Simulation summary

Co2NiPtRu4 (Amm2) was studied in PBEsol+DMFT, where its theoretical band gap equals 0.0 eV.

Ag4BrCl2I (Aem2) was studied in GFN1-xTB (tight binding), where its theoretical band gap equals 2.5 eV.

Within r2SCAN+D3(BJ), GaIn2SSe2 (P3m1) (at p = 1 GPa) is found to have an electron effective mass m* of 0.13 m_e.

PbMn2Cl6 (P-31m) (+2% uniaxial strain along [0001]) was studied in RS-DDH (remark: doubtful: the step to a band edge, which was taken from another method's bands, may not hold here), where its theoretical band gap equals 4.8 eV.

Within PBEsol+SOC, FePt6Ni (P4/mmm) (-1% biaxial strain in the (001) plane) is found to have a net spin moment of 0.6 μ_B/atom.

Within DFT-PBEsol, AlAuPd2 (P4/mmm) is found to have an average volume per atom of 15 Å³ per atom.

Br6OsRb (R-3m) (at p = 1 GPa) was studied in DFT-HSE06, where its unit cell dimension a equals 7.087 angstrom, its c-axis length equals 19.23 angstrom, its ρ equals 4.498 g/cm³, its average nearest-neighbour interatomic distance equals 2.640 angstrom and its average distance from the Rb site to its 12 nearest neighbors equals 3.970 angstrom.

Within DFT-PBEsol, Ge2La4SSe (Imma) (ordered Imma structure with 62% unlike-atom pairs) is found to have a formation energy of -1.5 eV per atom.

Within HSE06@PBE, Mo2SSe7W2 (P3m1) (+1.5% biaxial (0001) strain at constant perpendicular cell length) is found to have a theoretical minimum vertical band gap of 1.024 eV.

delta′-dititanium nitride (uniaxial [001] strain of -1.2%) was studied in DFT-r2SCAN, where its unit cell dimension a equals 4.144 angstrom, its c-axis length equals 8.758 angstrom, its ρ equals 4.847 g/cm³, its average nearest-neighbour interatomic distance equals 2.040 angstrom, its shortest N–X distance (X in the first shell) equals 2.040 angstrom and its first-shell N bond distance (max.) equals 2.077 angstrom. Experiment gives unstrained Ti2N (I41/amd) a = 4.149, c = 8.786 Å (powder neutron diffraction). Experiment gives unstrained Ti2N (P42/mnm) a density of 4.913 g/cm³ (X-ray density).

Within DFT-PBEsol, GaTi6Zn (Pm-3) (+4.5% biaxial (001) strain at constant perpendicular cell length) is found to have a theoretical band gap of 0.0 eV.

Within DFT-PBEsol, ordered Sn0.5Ge0.5Pb2 (P-3m1) (at p = 1 GPa) is found to have an average volume per atom of 36 Å³ per atom.

Ti5Se4 (I4/m) was studied in HSE12, where its electronic density of states near the Fermi level (within about 0.2 eV) equals 0.488 states/eV per atom.

Within PBEsol+SOC, CdFeIr2 (Fm-3m) is found to have a net spin moment of 1.0 μ_B/atom.

Within PET-OMat-S (machine-learned potential), Co2Fe2Mn3 (Fmmm) is found to have an average volume per atom of 11 Å³ per atom.

cubic indium mononitride (at p = 10 GPa) was studied in DFT-r2SCAN, where its average volume per atom equals 15 Å³ per atom. Experiment gives InN (P63mc) at ambient pressure a volume of 15.39 Å³/atom (diffraction).

Within DFT-PBEsol, GaSiZr4 (I422) (at p = 1.5 GPa) is found to have an average volume per atom of 19 Å³ per atom.

Within HSE06+BSE, BaO6SrVY (I-4) is found to have an E_b (lowest direct exciton) of 0.849 eV.

Ni3Ta (Pm-3m) (using the TaRh3 cell parameters) was studied in WC, where its net spin moment equals 0.0 μ_B/atom.

Within PET-OMat-S (machine-learned potential), C3HfTa2W (R3m) is found to have an average volume per atom of 13 Å³ per atom.

La3NZn (P4/mmm) was studied in SevenNet-0 (machine-learned potential) (remark: without LO-TO splitting), where its maximum zone-center phonon frequency (no LO-TO splitting) equals 230 1/cm.

CSe2 (carbon diselenide) (Cmce) was studied in rVV10, where its average volume per atom equals 28 Å³ per atom.

Au2GeO3 (P21/m) was studied in PBEsol+D3(BJ) (remark: doubtful: it includes the strain energy of another functional's geometry), where its formation energy equals -0.6 eV per atom.

Within SG4, Cd3S3TeZn (P3m1) is found to have a theoretical band gap of 0.0 eV.